GW (G0W0 from PBE) predicts that stishovite (SiO2) (space group P42/mnm) has a calculated direct band gap of 7.535 eV. Measurements on it find an optical gap of 8.75 eV (single crystal, 290 K, optical absorption threshold). GW (G0W0 from PBE) predicts that tetragonal SnS2 (stannic sulfide) (space group I-42d, No. 122) has a calculated direct band gap of 2.919 eV. As measured, SnS2 (P-3m1) has a smallest direct gap of 2.88 eV (optical measurement). HSEsol gives Sc3InN4 (space group C2/m) (+2.25% biaxial strain in the (001) plane) a calculated direct band gap of 2.316 eV. PBE+D3(BJ) gives NaH (space group Fm-3m) (-1% biaxial strain in the (001) plane) a calculated direct band gap of 4.879 eV. optB86b-vdW predicts that monoclinic magnesium zinc oxide Mg5Zn2O7 (space group C2/m, No. 12) has a calculated direct band gap of 3.491 eV. HSE06@PBE gives InGaAlP3 (space group P3m1) a calculated direct band gap of 1.779 eV. HSEsol predicts that rhombohedral Sc2O3 (scandium sesquioxide) (space group R-3c, No. 167) has a calculated direct band gap of 6.152 eV. In the lab, Sc2O3 (Ia-3) shows a band gap of 5.9 eV (single crystal). GGA-PBE predicts that rhombohedral strontium magnesium selenide SrMgSe2 (space group R-3m, No. 166) (+1.5% biaxial strain parallel to (0001), zero out-of-plane strain) has a calculated direct band gap of 1.992 eV. GW (G0W0 from PBE) gives tetragonal ordered HgCl0.5I0.5 (space group I4mm, No. 107) a calculated direct band gap of 3.620 eV. HSE06@PBE gives trigonal magnesium cadmium zinc sulfide MgCd4ZnS6 (space group P3m1, No. 156) (biaxial ε∥ = -1.2%, (10-10) plane) a calculated direct band gap of 2.332 eV. HSE06@PBE gives trigonal MgGeN2 (magnesium germanium nitride) (space group P3m1, No. 156) (uniaxial strain ∥ [0001]: +3%, transverse dimensions constant) a calculated direct band gap of 1.394 eV. When MgGeN2 (Pna21) is measured, the band gap is 4.28 eV (film, optical transmittance). HSE predicts that orthorhombic Cs2S3 (dicesium trisulfide) (space group Cmc21, No. 36) (biaxial ε∥ = +2%, (010) plane) has a calculated direct band gap of 2.425 eV.